| compound | space group | system | functional | average volume per atom [Å3/atom] | measured |
|---|---|---|---|---|---|
| Sr2HfNbO6 | No. 123 | - | PBE | 13.9 | - |
| WSbI | No. 187 | - | rev-vdW-DF2 | 24.2 | - |
| Cd5ZnS6 | P3m1 | -0.5% biaxial strain in the (0001) plane | PBE | 25.3 | - |
| t-PtBi2 | - | - | PBEsol | 25.6 | PtBi2 (Pa-3): volume 25.08 Å³/atom (diffraction) |
| ilmenite-type MnSnO3 | - | biaxial ε∥ = -3%, (0001) plane | rigid-ion Morse (force field) | 11.7 | unstrained MnSnO3 (R-3): volume 12.02 Å³/atom (diffraction) |
| Sc3BN4 | No. 6 | P = 9 GPa | PBEsol | 11.2 | - |
| ordered MoS0.75SeTe0.25 | No. 8 | -0.8% [010] uniaxial strain | r2SCAN+D3(BJ) | 20.0 | - |
| CsCl-type KBr | - | - | PET-MAD-S 1.6 (machine-learned potential) | 31.6 | KBr (Fm-3m): volume 35.69 Å³/atom (diffraction) |
| K6BiAs | No. 123 | - | PBE | 38.0 | - |
| ordered Hf0.25Ti0.75Si | No. 47 | - | PBEsol | 14.9 | - |
| Li2CaSi | P4/mmm | P4/mmm order with 33% unlike pairs | PBE | 21.0 | - |
| CaZn2Si2 | No. 129 | - | PET-OMAD-S (machine-learned potential) | 17.6 | - |